Simulation summary

crystal  space group  system  functional  remark  result  lab value
SnAu<sub>2</sub>F<sub>8</sub>  P-1, no. 2  two-dimensional crystal, 1L nanosheet  HSE06+D3(BJ)  -  ionization energy 10.3 eV  -
La3CoAl3Sn2  P31m  neutral Al vacancy, 27-atom cell  LDA  -  density of states within about 0.4 eV of the Fermi level 0.587 states/eV per atom  -
Hf<sub>3</sub>Ge<sub>2</sub>  P4/mbm, no. 127  -  PBEsol  -  density of states within about 0.4 eV of the Fermi level 0.650 states/eV per atom  -
Hf<sub>2</sub>PSe<sub>2</sub>  R-3m, no. 166  Nb substitutional on Hf (Nb<sub>Hf</sub>), site fraction 1/14  SevenNet-0 (machine-learned potential)  doubtful: it includes the strain energy of another functional's geometry  substitution energy 1.4 eV  -
PdCoNiAuIn<sub>6</sub>  Pm, no. 6  -  r2SCAN  -  reflectance at 589 nm 57.48 %; refractive index at 589 nm 3.557; extinction coefficient at 589 nm 3.563; refractive index at 193 nm 0.961; extinction coefficient at 193 nm 2.040  -
Ag2CdSiS3Te  Cm  (010) surface, 7.9 Å film  HSE06  -  ionization energy 6.4 eV  -
α-PbO2-type GeO<sub>2</sub>  -  -  rigid-ion Morse (force field)  -  volume 9 Å³/atom  GeO2 (P42/mnm): volume 9.21 Å³/atom (diffraction)
GaAlAsSb  R3m  (11-20) surface, 4.2 Å film  r2SCAN  -  electron affinity 3.6 eV  -
ZrTi<sub>2</sub>N<sub>3</sub>  P-3m1, no. 164  neutral vacancy on the Zr sublattice (V<sub>Zr</sub>), 48-atom host supercell  r2SCAN  -  mean outward shift of the defect site's first shell of neighbours 0.049 Å; largest shift of a host atom 0.096 Å  -
MoO<sub>3</sub>-II  P2<sub>1</sub>/m, no. 11  -  HSE06  -  computed widest gap near the Fermi level 3.285 eV; computed gap between filled and empty levels 3.285 eV  MoO3 (orthorhombic alpha-MoO3, Pnma): band gap 3.2 eV
TaW<sub>4</sub>Mo  P-3m1, no. 164  (10-10) face, 11.7 Å thick  MS0  -  work function 4.2 eV  -
NaNiO<sub>2</sub>  Pmmn, no. 59  -  r2SCAN+rVV10  -  volume 10 Å³/atom  NaNiO2 (C2/m): volume 9.98 Å³/atom (diffraction)
Mo2Rh2Pt5  C2/m  (100) surface, 12.4 Å film  HSE06  -  density of states within about 0.2 eV of the Fermi level 0.643 states/eV per atom  -
Fe<sub>9</sub>PtPd<sub>2</sub>  P-3m1, no. 164  (0001) face, 19.1 Å thick  PBEsol  -  net moment 2.1 μB/atom  -
Co<sub>2</sub>Ni<sub>2</sub>Cu  P-3m1, no. 164  -  PBEsol  -  lowest optical phonon at the zone centre (negative if imaginary) 90.28 cm⁻¹  -
TaCo  Cmcm, no. 63  (010) face, 8.3 Å thick  r2SCAN  -  work function 3.8 eV  -
Sc<sub>5</sub>GaTe<sub>4</sub>  I4/m, no. 87  -  MACE-MPA-0 (machine-learned potential)  -  volume 25 Å³/atom  -
SnPb<sub>2</sub>Se<sub>4</sub>  Cm, no. 8  -  rVV10  -  volume 30 Å³/atom  -
ordered Hf<sub>0.5</sub>Ti<sub>0.5</sub>N  R3m, no. 160  neutral vacancy on the N sublattice (V<sub>N</sub>) (next to 3 Hf and 1 Ti), 28-atom cell, chemical potentials of the pure elements  r2SCAN  doubtful  defect formation energy 3.9 eV  -
Al8PAs7  R3  neutral As-on-Al antisite (site 4 of 4), 64-atom cell  r2SCAN  -  mean outward shift of the defect site's first shell of neighbours 0.056 Å; largest shift of a host atom 0.275 Å  -
VMo<sub>4</sub>  C2/m, no. 12  -  MACE-MPA-0 (machine-learned potential)  -  volume 15 Å³/atom  -
Na<sub>3</sub>TaS<sub>4</sub>  I-42m, no. 121  (100) face, 15.4 Å thick  WC  doubtful: it includes the strain energy of another functional's geometry  surface energy 0.4 J/m2  -
Ti6Ga2N  P4/mmm  Hg substituting for Ga, 1 in 8  r2SCAN  -  density of states within about 0.4 eV of the Fermi level 0.957 states/eV per atom  -
Pd<sub>4</sub>AuCu<sub>3</sub>  P4/mmm, no. 123  Zn substitutional on Cu (Zn<sub>Cu</sub>) (site 2 of 3), site fraction 1/12  r2SCAN  -  density of states within about 0.4 eV of the Fermi level 0.701 states/eV per atom  -
ordered Cs<sub>0.5</sub>Rb<sub>1.5</sub>CuP  Pm, no. 6  K substitutional on Cs (K<sub>Cs</sub>), site fraction 1/4  r2SCAN  -  substitution energy 0.0 eV  -
BaRh<sub>3</sub>Ge<sub>2</sub>  P6/mmm, no. 191  As substitutional on Ge (As<sub>Ge</sub>), site fraction 1/12  PBEsol+DMFT  -  largest lasting moment of a d shell in the paramagnet 0.020 μB; largest instantaneous moment of a d shell 1.122 μB  -
Rb2OsO2F4  C2/m  neutral Os vacancy, 36-atom cell, from the pure elements  SevenNet-0 (machine-learned potential)  -  defect formation energy 6.0 eV  -
Sr<sub>2</sub>Mg<sub>2</sub>Zn<sub>3</sub>CuSi<sub>4</sub>  Cm, no. 8  -  AM05  -  density of states within about 0.4 eV of the Fermi level 0.276 states/eV per atom  -
trirutile-type NiTa<sub>2</sub>O<sub>6</sub>  -  Mg substitutional on Ni (Mg<sub>Ni</sub>), site fraction 1/4  r2SCAN  -  substitution energy -4.0 eV  -
Au<sub>4</sub>Hf<sub>2</sub>ZrSn<sub>4</sub>  Fmm2, no. 42  -  LDA  -  computed widest gap near the Fermi level 0.433 eV; computed gap between filled and empty levels 0.433 eV  -
NiCuAl<sub>3</sub>  P3m1, no. 156  Fe substitutional on Ni (Fe<sub>Ni</sub>), 25% Fe-doped  MS-PBEl  -  density of states within about 0.4 eV of the Fermi level 0.261 states/eV per atom  -
CaRh<sub>2</sub>Ge<sub>2</sub>  P4/nmm, no. 129  (100) face, 4.2 Å thick  LDA  -  work function 4.2 eV  -